r2SCAN meta-GGA predicts that monoclinic O4SSr [No. 14] has a quadrupole coupling size (S) of 0.908 MHz and a highest NQR line (S) of 0.498 MHz. Experimentally, O4SSr (Pnma) has a quadrupole coupling of 1.31 MHz (for S, for ³³S, by solid-state NMR).
r2SCAN meta-GGA predicts that hexagonal IrRhTi [No. 194] has a mean interband ε2 from 800 to 2500 nm of 27.